Calculations on the (102) surface of LuCrCoSi2 (space group P4/nmm) with r²SCAN yield a workfunction of 3.85 eV.
With HSE, we obtain for Fe₂AlMoO₆ (space group R3, No. 146) a calculated band gap of 1.46 eV.
With MS2, we obtain for ScHfPt₆ (space group R3̄m, No. 166) an enthalpy of formation of -1.08 eV/atom.
With r²SCAN, we obtain for ScInN2 (space group P-4m2) a cell volume per atom of 15.0 A^3/atom.
Calculations on NiPd3Cu2 (space group P4/mmm) with r²SCAN yield an enthalpy of formation of -0.07 eV/atom.
Calculations on Ni₂Se₃ (space group R3̄, No. 148) with r2SCAN+rVV10 yield a calculated band gap of 0.00 eV.
Calculations on bismuth (Bi) (space group I4₁/amd, No. 141) with r2SCAN+rVV10 yield a net magnetization of 0.00 Bohr magnetons per atom.
Calculations on Hf₉Zr₅Ge₂O₃₂ (space group P1, No. 1) with HSE yield an enthalpy of formation of -3.36 eV/atom.
With a learned potential (on structures that it relaxed and DFT didn't), we obtain for Cs₄(CN)I₃ (space group Cm, No. 8) (ion: I, by: vacancy, directions: 1) a diffusion barrier of iodine vacancies along the easiest route, computed with a machine-learning force field (MLFF) of 0.16 eV.
With r2SCAN+U, we obtain for NaCu₂O₃ (space group Cmmm, No. 65) a density of 4.64 g/cm³ and a N(EF) of 0.133 per eV per atom.
Calculations on FeCrO₃ (space group R3̄, No. 148) with r2SCAN+U yield a calculated band gap of 2.02 eV. Experiment gives FeCrO3 (alloy, R-3c) a band gap of 1.67 eV (diffuse reflectance at room temperature).
With r2SCAN+U, we obtain for Fe3O2F5 (space group P21/c) an enthalpy of formation of -2.24 eV/atom.
With r2SCAN+U+rVV10, we obtain for InVI3 (space group Pnma) a net magnetization of 0.60 Bohr magnetons per atom.
With r2SCAN+rVV10, we obtain for Mg₂Sc₂Se₅ (space group C2/m, No. 12) a density of 4.39 g/cm³, a decomposition energy (negative if stable) of 47 meV/atom and an E_coh of 4.55 eV/atom.
Calculations on ZrNiCu₂ (space group C2, No. 5) with r²SCAN yield an enthalpy of formation of -0.23 eV/atom.
With r2SCAN+rVV10, we obtain for ScPtGe₂As₅ (space group P1, No. 1) a net magnetization of 0.00 Bohr magnetons per atom.